r²SCAN+rVV10 predicts that GeBN2Cl [P3] has a density of 2.64 g cm⁻³, an energy above the lowest-energy combination of other phases of 40 meV atom⁻¹ and a cohesive energy (E_coh) of 5.15 eV per atom.
r²SCAN+rVV10 gives In3Co3P4 [No. 36] (ISPIN = 1) a ΔH_f of -0.22 eV per atom.
r²SCAN predicts that GaZrAg2 [No. 51] has a mean atomic volume of 18.3 Å³/atom.
r²SCAN gives NbAlO3 [No. 148] a ΔH_f of -2.90 eV per atom.
In the lab, Pt (Fm-3m) shows a volume of 15.09 Å³/atom (diffraction). r²SCAN gives Pt [No. 225] a mean atomic volume of 15.3 Å³/atom.
r²SCAN+U predicts that VCu3O3 [No. 12] (remark: the magnetic order is undecided) has a largest atom-resolved magnetic moment of 0.84 Bohr magnetons, a spontaneous magnetization of 0.14 T, a magnitude of the spin polarization at the Fermi level of 73 % and an E(lowest non-FM order) − E(FM) of 0.0 meV per magnetic atom.
r²SCAN+rVV10 gives Au2CSe [No. 38] a mean atomic volume of 20.9 Å³/atom.
r²SCAN predicts that Pd6LaSi3 [No. 11] has a density of 8.77 g cm⁻³, an energy above the lowest-energy combination of other phases of 18 meV atom⁻¹, a cohesive energy (E_coh) of 5.05 eV per atom and a density of states at the Fermi energy of 0.42 per eV per atom.